DFT results

Crystal, Symmetry, Method, Remark, Result, experimental value
MoS2(0001) (R3m) on a CaHCl(001) (P4/nmm) substrate, -, r2SCAN+rVV10 with HSE06 band edges, -, VBO (MoS2 relative to CaHCl) 1.44 eV; CBO (MoS2 relative to CaHCl) -2.07 eV, -
NbO2(100) (I41/a)/SnO2(101) (P42/mnm), -, r2SCAN+rVV10, -, work of separation per unit area 1.86 J/m2; d_min (film–substrate) 1.80 Å; dipole-induced potential shift at the interface -1.41 eV, -
LaGaO3–LaAl0.75Y0.25O3 heterointerface on LaGaO3(001), -, a dielectric-dependent hybrid + SOC, -, VBO (LaGaO3 relative to LaAl0.75Y0.25O3) -0.0395 eV; theoretical Eg(LaGaO3) 5.82 eV; theoretical Eg(LaAl0.75Y0.25O3) 6.36 eV, -
P42/mnm RuO2(100) on C2/m TaSb2(001), -, r2SCAN+rVV10, -, work of separation per unit area 3.66 J/m2; d_min (film–substrate) 1.90 Å; work function difference (RuO2 minus TaSb2) 2.04 eV, -
PtGe in contact with GaP(110), -, r²SCAN, -, interfacial energy per unit area (γ_int) 0.666 J/m2, -
"P-3m1 Rb2PtC2(10-10) on Fd-3m Si(110), fit 3", -, r2SCAN+rVV10 with HSE06 band edges, -, VBO (Rb2PtC2 relative to Si) 0.415 eV; CBO (Rb2PtC2 relative to Si) 0.787 eV, -
rock-salt lanthanum monotelluride, "Fm-3m, cubic", GGA-PBEsol, -, incompressibility 62 GPa, bulk modulus = 55 GPa
InGaAs2(100) (P-4m2) [zincblende (110)]/VFeSb(110) (F-43m), -, r2SCAN+rVV10, -, work of separation per unit area 2.40 J/m2; d_min (film–substrate) 2.30 Å; dipole-induced potential shift at the interface -0.0141 eV, -
Nb(111) (Im-3m)/SrIn2P2(0001) (P63/mmc), -, r2SCAN+rVV10, this method failed a lab check: work of separation, work of separation per unit area 2.46 J/m2, -
Ti3ZnB4, "P-6m2, hexagonal", r²SCAN, -, magnetic moment per atom 0.0 Bohr magnetons per atom, -
Al(111) (Fm-3m)/Ag3Sn(100) (Pmmn), -, r2SCAN+rVV10, -, work of separation per unit area 1.60 J/m2; d_min (film–substrate) 2.67 Å; work function difference (Al minus Ag3Sn) -0.539 eV, -
CdZnTe2(100) (P-4m2) [zincblende (110)]/BiOF(001) (P4/nmm), -, r2SCAN+rVV10, -, work of separation per unit area 0.323 J/m2; d_min (film–substrate) 2.39 Å; dipole-induced potential shift at the interface 0.588 eV, -
"NiO(100) (Fm-3m)/Ga2O3(100) (C2/m), lattice match 2", -, r2SCAN+rVV10, -, work of separation per unit area 2.28 J/m2; d_min (film–substrate) 2.01 Å; dipole-induced potential shift at the interface -0.245 eV, -
vertical MoSe2/MoTe2 heterostructure of monolayers, -, r2SCAN+rVV10 with HSE06 band edges, -, CBO (MoSe2 relative to MoTe2) -0.0442 eV, -
KHoS2(0001) (R-3m) covered by Mo2C(101) (Pbcn), -, r2SCAN+rVV10 with HSE06 band edges, this method failed a lab check: a barrier's change between two metals on one substrate; 4f levels left out, Schottky barrier to the conduction band 1.18 eV; Schottky barrier to the valence band 2.00 eV, -
NiSi(001) (Pnma)/YSi2(103) (I41/amd), -, r2SCAN+rVV10, -, work of separation per unit area 2.23 J/m2; d_min (film–substrate) 2.25 Å; work function difference (NiSi minus YSi2) 0.410 eV, -
Au(111)–HfO2(−111) (baddeleyite type) interface, -, r2SCAN+rVV10, this method failed a lab check: a work of adhesion's change between two substrates, interface separation energy 0.770 J/m2; work of adhesion (lesser of the work of separation and twice the metal surface energy) 0.774 J/m2; contact angle 112 °, -
"Fm-3m Au(111) on P3121 GaAsO4(0001), fit 3", -, r2SCAN+rVV10 with HSE06 band edges, this method failed a lab check: a barrier's change between two metals on one substrate, Schottky barrier to the conduction band 1.55 eV; Schottky barrier to the valence band 3.76 eV, -
K(110)–orthorhombic perovskite-structured NaTaO3(010) interface, -, r2SCAN+rVV10, -, interfacial spacing d 1.82 Å, -
Nb3B4(001) (Immm)/Nb2B3(010) (Cmcm), -, r2SCAN+rVV10, -, work of separation per unit area 6.89 J/m2; d_min (film–substrate) 2.57 Å; work function difference (Nb3B4 minus Nb2B3) -0.0565 eV, -
MnN, F-43m, r2SCAN+rVV10, -, maximum on-site magnetic moment 2.80 μ_B; saturation magnetization 0.00 T; magnitude of the spin polarisation P at the Fermi energy 0.00 %; E(lowest non-FM order) − E(FM) -150 meV per magnetic atom, "MnN (θ, tetragonally distorted rocksalt, I4/mmm): ordered moment = 3.3 μB (for Mn, 298 K, neutron powder diffraction)"
Fm-3m Pt(100) on F-43m InAs(100), -, r2SCAN+rVV10, -, d_min (film–substrate) 2.41 Å; dipole-induced potential shift at the interface 0.241 eV, -
LiPd(10-10) (P-6m2)/MgAl2O4(110) (Fd-3m), -, r2SCAN+rVV10, -, d_min (film–substrate) 1.94 Å; dipole-induced potential shift at the interface 1.15 eV, -
Au(111) (Fm-3m)/Mo2C(010) (Pbcn), -, r2SCAN+rVV10, -, work of separation per unit area 3.17 J/m2; d_min (film–substrate) 2.21 Å; work function difference (Au minus Mo2C) 0.770 eV, -
KHoS2(0001) (R-3m) on a MgI2(0001) (P-3m1) substrate, -, r2SCAN+rVV10 with HSE06 band edges, 4f levels left out, VBO (KHoS2 relative to MgI2) 3.54 eV; CBO (KHoS2 relative to MgI2) 2.58 eV, -
Mo3Te4(11-20) (R-3)/AlInP2(100) (P-4m2) [zincblende (110)], -, r2SCAN+rVV10, -, d_min (film–substrate) 2.46 Å; dipole-induced potential shift at the interface 0.275 eV, -
"Fm-3m Ag(110) on I-42d ZnGeAs2(101), fit 2", -, r2SCAN+rVV10 with HSE06 band edges, this method failed a lab check: a barrier's change between two metals on one substrate, Schottky barrier to the conduction band 0.721 eV; Schottky barrier to the valence band 0.300 eV, -
"BaBr2(100) (Pnma) on an In2O3(110) (Ia-3) substrate, lattice match 2", -, r2SCAN+rVV10 with HSE06 band edges, -, VBO (BaBr2 relative to In2O3) 0.532 eV; CBO (BaBr2 relative to In2O3) 3.12 eV, -
Lu3Ca on an a-HfSiO4 substrate, -, r²SCAN, a learned potential made the glass; this method failed a lab check: effective work function on HfO₂, effective work function of the metal on the dielectric 3.62 eV, -
vertical ZrS2/PdSe2 heterostructure of monolayers, -, HSE06 with r2SCAN's spin-orbit shift, -, theoretical Eg(PdSe2) 2.25 eV; theoretical Eg(ZrS2) 1.98 eV, -
P-3m1 TiTe2(0001) on P63/m Sr3GaN3(0001), -, r2SCAN+rVV10, this method failed a lab check: work of separation, work of separation per unit area 0.596 J/m2, -
P-3m1 Ge2Sb2Te5(0001) on R-3m YOF(0001), -, r2SCAN+rVV10 with HSE06 band edges, -, VBO (Ge2Sb2Te5 relative to YOF) 2.83 eV; CBO (Ge2Sb2Te5 relative to YOF) -3.50 eV, -